First-principles data

Formula  Space group  Case  experiment  Functional  Result
chalcopyrite CdP$_{2}$Si  -  -  density = 4 g/cm³ (chalcopyrite)  DFT (r2SCAN)  density ρ 3.96 g/cc; signed distance to the hull of all other phases (positive above) -114 meV atom⁻¹; crystal binding energy relative to isolated atoms 3.42 eV atom⁻¹
BiNa$_{3}$O$_{4}$  No. 13  -  -  DFT (r2SCAN)  density ρ 5.48 g/cc; signed distance to the hull of all other phases (positive above) -73 meV atom⁻¹; crystal binding energy relative to isolated atoms 3.64 eV atom⁻¹
Cu2CdSiTe2Se2  Fmm2  -  -  DFT (r2SCAN)  heat of formation -0.3 eV atom⁻¹
As$_{2}$GeMg  No. 122  -  -  an optimally tuned hybrid (PBE-based)  tuned fraction of short-range exact exchange 26.5 %; spread of the Wannier function used for tuning 3.26 Å²
Hf2NiAl8  P4/mmm  -  -  DFT (r2SCAN)  rigidity modulus 72 GPa; Young's modulus 180 GPa
Zn3WN4  Pmn21  -  -  G0W0 from r²SCAN, before the exciton  theoretical QP gap E$_{g}$ (G₀W₀, no e–h interaction) 3.77 eV
CuHfNaSe$_{3}$  No. 62  -  volume = 22.00 Å³/atom (diffraction)  DFT (r2SCAN)  V/N 22 A^3/atom
AlMnNi$_{6}$(110) surface  No. 225  -  -  DFT (r2SCAN)  E$_{vac}$ − E$_{F}$ 4.4 eV
NiSn$_{6}$Tm$_{2}$(151) surface  No. 65  spin-paired calculation  -  r²SCAN+rVV10  specific surface energy 1.1 J/m^2
olivine Mg$_{2}$O$_{4}$Si  -  -  -  diffusion Monte Carlo on cohesion (with LDA's fixed nodes)  DMC atomization energy per atom 5.81 eV atom⁻¹
GaO$_{3}$Sc  No. 194  -  -  DFT (r2SCAN)  net magnetization 0.0 μB per atom
PdAu3In  Cmcm  -  -  DFT (r2SCAN)  rigidity modulus 31 GPa; Young's modulus 86 GPa
Al$_{2}$O$_{6}$Sr$_{3}$  No. 12  -  Al2O6Sr3 (Pa-3): band gap = 6.3 eV  hybrid DFT (HSE06)  theoretical smallest direct band-gap energy E$_{g}$,dir 4.69 eV; theoretical band gap including spin-orbit coupling 4.54 eV
wurtzite CdTe  -  -  CdTe (F-43m): volume = 34.01 Å³/atom (diffraction)  HSE06+D3  V/N 34 A^3/atom
Fe6Zn  R-3m  u: 6.6, double counting: fixed, bands: pbesol, kelvin: 600  -  PBEsol+DMFT at 600 K with U = 6.6 eV and a fixed double counting, paramagnetic  energy gap from paramagnetic DMFT 0.0 eV; DMFT long-time local moment along one axis in the paramagnetic state, maximum over sites 2.12 μB; maximum DMFT instantaneous local moment √⟨m_z²⟩ 2.50 μB
GdFeAl4  Pmma  -  -  DFT (r2SCAN)  rigidity modulus 65 GPa; Young's modulus 159 GPa
Cd4OS3  Pmn21  (110) surface  -  r²SCAN+rVV10  E$_{vac}$ − E$_{VBM}$ 6.6 eV
Rb$_{2}$Se$_{4}$Te  No. 12  -  -  AFQMC on cohesion (with the RPA's size correction)  atomisation energy per atom calculated with AFQMC 2.772 eV atom⁻¹; proportion of the cohesion energy arising from correlation effects 58 %
C14 Laves phase Fe$_{2}$Ti  No. 194  -  -  DFT (r2SCAN)  theoretical bandgap energy 0.0 eV
Al$_{2}$Nb$_{3}$  No. 127  -  -  DFT (r2SCAN)  density ρ 6.46 g/cc; signed distance to the hull of all other phases (positive above) 36 meV atom⁻¹; crystal binding energy relative to isolated atoms 5.63 eV atom⁻¹; density of states at the Fermi energy 0.37 per eV per atom
Co$_{2}$Ga$_{3}$  No. 164  -  -  DFT (r2SCAN)  V/N 13 A^3/atom
Co$_{2}$H$_{6}$Th(20-21) surface  No. 191  -  -  DFT (r2SCAN)  specific surface energy 1.2 J/m^2
Ba3Ti3O6(BO3)2  P-62m  (0001) surface  -  DFT (r2SCAN)  specific surface energy 0.8 J/m^2
As$_{2}$Mg$_{2}$Zn  No. 156  -  -  hybrid DFT (HSE06)  theoretical smallest direct band-gap energy E$_{g}$,dir 1.46 eV